{"compound": "palmierite-type V2Sr3O8", "method": "HSE06", "unit-cell edge length a [Å]": 5.643, "c [Å]": 20.06, "mass per unit volume [g/cm3]": 4.438, "average distance from each atom to its closest neighbor [Å]": 1.878, "smallest first-neighbour distance of strontium [Å]": 2.418, "maximum first-shell bond length around strontium [Å]": 2.888, "experiment": "a = 5.62, c = 20.113 Å (powder, 295 K, X-ray diffraction)"}
{"compound": "Ni6VTa", "space_group": "Pmm2", "system": "+1.2% biaxial strain in the (010) plane", "method": "r2SCAN", "unit-cell edge length a [Å]": 4.189, "b lattice parameter [Å]": 4.969, "c [Å]": 4.480, "mass per unit volume [g/cm3]": 10.40, "average distance from each atom to its closest neighbor [Å]": 2.451, "smallest first-neighbour distance of nickel [Å]": 2.413}
{"compound": "InCoMn", "space_group": "I4mm", "method": "PBEsol", "unit-cell edge length a [Å]": 3.102, "c [Å]": 9.032, "mass per unit volume [g/cm3]": 8.740, "average distance from each atom to its closest neighbor [Å]": 2.563}
{"compound": "TiHf2SiC4", "space_group": "P3m1", "system": "P3m1 order with 20% unlike pairs", "method": "HSE06", "unit-cell edge length a [Å]": 3.398, "c [Å]": 10.95, "mass per unit volume [g/cm3]": 7.293, "average distance from each atom to its closest neighbor [Å]": 2.016}
{"compound": "Mn6Ti4Zr5Hf", "space_group": "Amm2", "method": "PBE", "unit-cell edge length a [Å]": 5.410, "b lattice parameter [Å]": 13.08, "c [Å]": 7.582}
{"compound": "MnFe2PtNi2", "space_group": "Pmmm", "method": "PBEsol", "unit-cell edge length a [Å]": 2.610, "b lattice parameter [Å]": 3.566, "c [Å]": 7.714, "mass per unit volume [g/cm3]": 11.08, "average distance from each atom to its closest neighbor [Å]": 2.514}
{"compound": "Al7Cu2Ni3Co2", "space_group": "Amm2", "method": "r2SCAN", "unit-cell edge length a [Å]": 2.849, "b lattice parameter [Å]": 4.076, "c [Å]": 28.65, "mass per unit volume [g/cm3]": 6.088, "average distance from each atom to its closest neighbor [Å]": 2.462, "smallest first-neighbour distance of aluminum [Å]": 2.427}
{"compound": "MoRaF6", "space_group": "R-3m", "system": "-1% biaxial strain in the (11-20) plane", "method": "r2SCAN", "unit-cell edge length a [Å]": 7.611, "c [Å]": 7.378, "mass per unit volume [g/cm3]": 5.809, "average distance from each atom to its closest neighbor [Å]": 2.065, "smallest first-neighbour distance of fluorine [Å]": 1.944, "maximum first-shell bond length around fluorine [Å]": 2.001}